DFT results

compound, symmetry, case, observed, method, remark, result
Al6AsSb5, P3m1, -, -, DFT (PBEsol), -, hole mass (harmonic mean over directions) 0.187 m_e; shear modulus (Hill average) 30.10 GPa; Young's modulus (Hill average) 76.55 GPa; elastic constant C11 100.8 GPa; elastic constant C12 35.59 GPa
BiTi2V, "P4/mmm, tetragonal", -, -, MS-B86bl, -, density of states within about 0.2 eV of the Fermi level 0.915 states/eV per atom; mean Fermi velocity 2.844 10⁵ m/s
Nb2V2W, "R-3m, rhombohedral", -, -, DFT (r2SCAN), -, theoretical band gap 0.00 eV
Bi2Cs2MgSr, "P-4m2, tetragonal", -, -, PBE0, without LO-TO splitting, top optical phonon 179 cm⁻¹
Au3F2H4Li3, "Cm, monoclinic", -, -, SevenNet-l3i5+D3(BJ) (machine-learned potential), doubtful: the cell and its end members may not have kept one structure, energy of mixing from LiAuH2 and LiAuF2 in the R-3m structure -3.629 meV/atom
WZ AlAs, -, -, AlAs (F-43m): formation enthalpy -116.3 kJ/mol (298.15 K), PET-MAD-S 1.6 (machine-learned potential), -, energy of formation -0.61 eV per atom
CdHg2Se5Zn2, "I-4m2, tetragonal", (001)-plane biaxial strain: -2%, -, Stillinger-Weber (force field), -, volume 25.3 Å³ per atom
AuGeAs2, C2/m, at 5 GPa, -, DFT (r2SCAN), -, longest distance from Ge to its first shell of neighbours 2.727 Å; change in volume -5.926 %
Na2O4SiSr, "I-42m, tetragonal", -, -, SOGGA11, doubtful: it relaxed to a cell whose proportions differ from the given one's by over 8%, hole mass (harmonic mean over directions) 5.095 m_e; shear modulus (Hill average) 18.99 GPa; Young's modulus (Hill average) 50.18 GPa; elastic constant C11 97.12 GPa; elastic constant C12 -6.74 GPa
CoPdSi2, "Pmc21, orthorhombic", keeping the IrPdSi2 lattice, -, DFT (r2SCAN), -, density of states within about 0.2 eV of the Fermi level 0.276 states/eV per atom
Si3Ge2Sn, I-4m2, -1.2% uniaxial strain along [001], -, DFT (PBEsol), -, "energy relative to the unstrained cell 0.980 meV/atom; uniaxial stress, positive in tension -1.079 GPa"
RhAg4, I4/m, -, -, PET-OMat-S (machine-learned potential), without LO-TO splitting, top optical phonon 164 cm⁻¹
Cu4Ga2NiPt5, "C2/m, monoclinic", at 4 gigapascals, -, optB86b-vdW, -, density of states within about 0.4 eV of the Fermi level 0.434 states/eV per atom
BS, "Fmm2, orthorhombic", keeping the BSe lattice, "unstrained BS (rhombohedral, gamma-GaS type, R-3m): highest zone-centre phonon 1047 cm⁻¹ (powder, 300 K, Raman spectroscopy)", HSE06+D3, without LO-TO splitting, top optical phonon 991 cm⁻¹
IrV7, "I4/mmm, tetragonal", -, -, PET-OMat-S (machine-learned potential), -, elastic constant C44 52.09 GPa; Poisson's ratio (Hill average) 0.353; longitudinal speed of sound in a polycrystal 5.869 km/s; transverse speed of sound in a polycrystal 2.799 km/s; elastic Debye temperature 394.1 K
O4PdS, "C2/c, monoclinic", -, -, DSH, -, theoretical smallest direct gap 5.469 eV
Te, "P3121, trigonal", under uniaxial strain of +1% in the [0001] direction, unstrained Te (P3121): band gap 0.34 eV (300 K), rMGGAC, -, theoretical smallest direct gap 1.122 eV
Hf6Mo3TlIn2, Cmmm, -, -, DFT (r2SCAN), -, energy of formation -0.22 eV per atom
Al5Mn, "P-62m, hexagonal", (0001)-plane biaxial strain: +1.5%, -, DFT (r2SCAN), -, lattice constant a 4.727 Å; lattice constant c 4.452 Å; density 3.659 g/cm³; mean distance to the nearest neighbour 2.640 Å; shortest distance from Mn to its first shell of neighbours 2.675 Å; longest distance from Mn to its first shell of neighbours 2.729 Å
NbRh, P2/m, -, NbRh (P4/mmm): volume 15.38 Å³/atom (diffraction), DFT (PBEsol), -, volume 15.4 Å³ per atom
CoRuScZr, "F-43m, cubic", keeping the ScZrRuIr lattice, -, hybrid DFT (HSE06), "doubtful: the cells may be in different spin or electronic states, so their differences needn't come from the stated change; without LO-TO splitting", top optical phonon 255 cm⁻¹
AgAuBaTe2, "Cmme, orthorhombic", -, -, hybrid DFT (HSE06), -, density 7.569 g/cm³; mean distance to the nearest neighbour 2.876 Å; lattice constant a 6.345 Å; lattice constant b 15.33 Å; lattice constant c 6.292 Å; mean distance from the Te site to its first shell of neighbours 2.596 Å
Br4VZn, "C2/m, monoclinic", -, -, r²SCAN+D3(BJ), not the ground state, volume 25.3 Å³ per atom
Zr4S5Se3, Pm, -, -, rVV10, -, volume 24.3 Å³ per atom